At the r2SCAN level, rubidium metaborate (R-3c, rhombohedral) shows a cohesive energy of 5.57 eV/atom. At the revTPSS level, spinel cadmium chromite (Fd-3m, cubic) (remark: in its own antiferromagnetic order) shows a magnetic moment per atom of 0.00 μB per atom. Experiment gives Cs3Sb2Br9 (P-3m1) an optical gap of 2.52 eV (powder, absorption edge). According to r2SCAN, corrected for spin-orbit coupling, cesium antimony bromide (P-3m1, trigonal) has a calculated electronic band gap of 1.96 eV. Experiment gives AgAlS2 (I-42d) a volume of 20.80 Å³/atom (diffraction). At the revPBE level, chalcopyrite silver aluminum sulfide shows an atomic volume of 22.3 Å³/atom. Measurements on BiB3O6 (C2) find a volume of 11.13 Å³/atom (diffraction). At the PBE+D3 level, BIBO (bismuth triborate) shows an atomic volume of 11.5 Å³/atom. At the vdW-DF-cx level, TiNiSb (F-43m, cubic) shows a μ_spin(Ti) of 0.00 μ_B. According to PBE0, La4Ni3O10 (Cmce) has a μ_spin(Ni) of 1.46 μ_B. As measured, CsCuZrS3 (Cmcm) has a band gap of 1.42 eV (diffuse reflectance). At the PBE level, CsCuZrS3 (Cmcm, orthorhombic) shows a calculated electronic band gap of 0.66 eV. Experiment gives GdAlO3 (Pnma) a bulk modulus of 203 GPa (perovskite, isotropic aggregate). At the r2SCAN level, GdAlO3 perovskite (Pnma) shows a bulk modulus B_0 of 203 GPa. Measurements on K3B6O10Cl (R3m) find a volume of 12.91 Å³/atom (293 K, diffraction). According to LDA, K3B6O10Cl (R3m) has an atomic volume of 12.4 Å³/atom. According to r2SCANh, silver orthovanadate (C2/c, monoclinic) (single point on the r2SCAN geometry) has a calculated smallest direct gap of 2.24 eV. Measurements on Cr (Im-3m) find a volume of 11.99 Å³/atom (diffraction). At the PBE+D3 level, bcc chromium shows an atomic volume of 11.4 Å³/atom. At the RPBE level, rubidium iron molybdate (P-3m1, trigonal) (remark: without LO-TO splitting) shows an ω_max(Γ) of 917 cm^-1. As measured, CdGa2S4 (I-4) has a volume of 22.37 Å³/atom (diffraction). At the r2SCAN level, defect chalcopyrite CdGa2S4 (I-4) shows an atomic volume of 22.9 Å³/atom. According to B3LYP, NZP-type RbTi2(PO4)3 has a calculated electronic band gap of 4.58 eV. At the r2SCAN+rVV10, with HSE06's ε∞ level, monoclinic bismuth iron molybdate shows a total (electronic + ionic) dielectric constant of 24.8.